We ran GGA-PBEsol on the (110) face of La2Sr [I4/mmm, no. 139] (13.2 Å film) and found that its E_surf is 0.67 J/m^2.
We ran r2SCAN+SOC on a neutral missing Al atom (next to 4 Al, 6 Cu and 2 Zr) in Al5Cu7Zr [Cm, no. 8] (26-atom cell) and found that its DOS within ~0.4 eV of E_F is 0.383 states/eV per atom.
When a neutral missing Cu atom (next to 6 Al and 3 Y) in AlCuY [P-62m, no. 189] (27-atom cell, from the pure elements) is calculated with GGA-PBEsol, the formation energy E_f is 1.49 eV.
We ran HSE06 hybrid DFT on a substitutional C impurity at the N site (next to 1 Mg, 2 Sc and 1 Sn) in SnScMgN3 [Cc, no. 9] (1 in 24) and found that its unit-cell edge length a is 10.47 Å, its cell parameter along the b axis is 6.026 Å, its c lattice constant is 5.359 Å, its ⟨d⟩ from the doped site to its 4 NNs is 2.189 Å and its relative change in volume per atom is 0.564 %.
When the (11-20) face of RhMg2Sr [R3m, no. 160] (4.6 Å film) is calculated with HSE06 hybrid DFT, the calculated band-gap energy is 0.00 eV.
We ran HSE06 hybrid DFT on the (010) face of anticotunnite dilithium oxide (7.7 Å film) and found that its calculated band-gap energy is 3.88 eV. Experiment gives bulk Li2O (Fm-3m) a band gap of 8.0 eV.
We ran HSE06 hybrid DFT on the (001) face of lanthanum diarsenide (LaAs2) [P21/c, no. 14] (15.2 Å film) and found that its ionization energy is 3.77 eV.
When the (010) surface of MgTe [Pmmn] (7.0 Å film) is calculated with HSE06 hybrid DFT, the calculated band-gap energy is 3.01 eV. In the lab, bulk MgTe (phase not stated) shows a band gap of 3.49 eV.